DFT results

r²SCAN predicts that tetragonal Zr2MoMg (P4/mmm) has a volume of 20.6 Å³ per atom. r²SCAN+SOC predicts that rhombohedral Nb2V3Al (R-3m) has a volume of 15.2 Å³ per atom. PET-OMat-S (machine-learned potential) gives orthorhombic Ba4Pd4Te3Se (Imm2) a volume of 29.1 Å³ per atom. PET-OMAD-S (machine-learned potential) predicts that tetragonal B2NP (I-42d) (ε_[100] = -2%, uniaxial) has a volume of 8.4 Å³ per atom. GGA-PBEsol predicts that Lu2O2Se (P-3m1) has a volume of 15.9 Å³ per atom. GFN1-xTB (tight binding) gives monoclinic B4N2AsP (Pm) a volume of 9.2 Å³ per atom. TPSS gives Ti3Al (P63/mmc) a volume of 16.3 Å³ per atom. Experiment gives it a volume of 16.72 Å³/atom (300 K, diffraction). GGA-PBEsol predicts that Ta2GaC MAX phase (P6_3/mmc) (ε_[1-100] = +2.4%, uniaxial) has a volume of 14.1 Å³ per atom. PET-OMat-S+D3(BJ) (machine-learned potential) predicts that rhombohedral KLi2Sb (R3m) has a volume of 28.7 Å³ per atom. r²SCAN+rVV10 predicts that Mg2Ni3Si Laves phase has a volume of 12.8 Å³ per atom. SevenNet-l3i5+D3(BJ) (machine-learned potential) predicts that orthorhombic bismuth indate (BiInO3) (Pmc2_1) has a volume of 15.4 Å³ per atom. When BiInO3 (Pna21) is measured, the volume is 13.99 Å³/atom (diffraction). SevenNet-0 (machine-learned potential) gives monoclinic CaGe2O5 (biaxially strained by -2% in the (001) plane) a volume of 11.5 Å³ per atom. Experiment gives unstrained CaGe2O5 (P1) a volume of 11.28 Å³/atom (diffraction). rev-vdW-DF2 predicts that monoclinic ordered AlSe0.5S0.5 (Cm) has a volume of 24.1 Å³ per atom. MACE-MPA-0 (machine-learned potential) predicts that MgSn2As2 (Cmc21) has a volume of 25.7 Å³ per atom. TM predicts that monoclinic FrAgCu2Se2 (C2/m) (biaxially strained by -2% in the (010) plane) has a volume of 29.4 Å³ per atom. r²SCAN gives rhombohedral barium zinc oxide (BaZnO2) (R-3m) (external pressure of 1 GPa) a volume of 21.8 Å³ per atom. When BaZnO2 (P3121) at ambient pressure is measured, the volume is 16.84 Å³/atom (diffraction).